{"formula": "indium tellurate", "sg": "P4_2/mnm", "case": "temperature: 300", "xc": "Boltzmann equation in the hybrid HSE06", "average κ_L at 300 K (HSE06, BTE) [W/m·K]": 20.90, "κ_L along the lowest-κ direction at 300 K (HSE06, BTE) [W/m·K]": 20.16, "HSE06 Boltzmann-transport lattice thermal conductivity anisotropy (highest/lowest direction) at 300 K": 1.11, "mean ratio of phonon linewidth to phonon frequency at 300 K from the Boltzmann equation with HSE06 force constants [%]": 1.10, "coherence (tunnelling) conductivity normalised to total κ_L at 300 K (HSE06 + BTE) [%]": 1.69}
{"formula": "KTeOF3", "sg": "P21", "observed": "volume = 20.70 Å³/atom (diffraction)", "xc": "r2SCAN", "average volume per atom [Å³ per atom]": 19.2}
{"formula": "Ni2Ge3O8", "sg": "C2/m", "xc": "r²SCAN+U, with HSE06's ε∞", "maximum zone-center phonon frequency with LO-TO splitting [cm^-1]": 768}
{"formula": "CuLi2TaTe4", "sg": "P-42m", "case": "compare: mixture", "xc": "BEEF-vdW", "BEEF-vdW formation energy [eV atom⁻¹]": -0.540, "Bayesian error estimate for the energy of formation (BEEF-vdW) [eV atom⁻¹]": 0.082, "spread of ΔE = E − E(competing-phase mixture) [meV/atom]": 42, "proportion of ensemble members predicting it to be more stable than the competing-phase mixture [%]": 29}